crystal  space group  functional  volume per atom [A^3/atom]  experiment
AuSiP  R3m  DFT (r2SCAN)  20  -
yttrium pyrogermanate (Y<sub>2</sub>Ge<sub>2</sub>O<sub>7</sub>)  C2/m  DFT (r2SCAN)  14  Y2Ge2O7 (P41212): volume = 13.02 Å³/atom (diffraction)
tungsten dioxide (WO<sub>2</sub>)  Fm-3m  r2SCAN+U  10  WO2 (P21/c): volume = 11.09 Å³/atom (diffraction)
orthorhombic divanadium carbide  -  DFT (r2SCAN)  11  volume = 10.99 Å³/atom (diffraction)
ordered AgGa<sub>0.5</sub>Al<sub>0.5</sub>O<sub>2</sub>  I-4  DFT (r2SCAN)  13  -
beta-LiErO<sub>2</sub>  -  DFT (r2SCAN)  12  volume = 12.66 Å³/atom (diffraction)
antiperovskite Mg3AsN  Pm-3m  DFT (r2SCAN)  15  -
Mn5CrO8  C2/m  r2SCAN+U  11  -
glaserite-type rubidium lutetium double phosphate  -  DFT (r2SCAN)  16  -
La<sub>2</sub>ZnO<sub>4</sub>  Pnma  DFT (r2SCAN)  17  -
AgInSe2  R3m  r2SCAN+rVV10  28  AgInSe2 (I-42d): volume = 27.00 Å³/atom (diffraction)
BaY<sub>2</sub>Se<sub>4</sub>  Pnma  r2SCAN+rVV10  29  -
fayalite (ferrous orthosilicate)  -  r2SCAN+U  11  volume = 11.01 Å³/atom (diffraction)
CePd2As2  I4/mmm, #139  DFT (r2SCAN)  19  -
ordered CdTe<sub>0.2</sub>S<sub>0.8</sub>  R3m  r2SCAN+rVV10  27  -
Cd<sub>2</sub>OTe  I-42d  DFT (r2SCAN)  24  -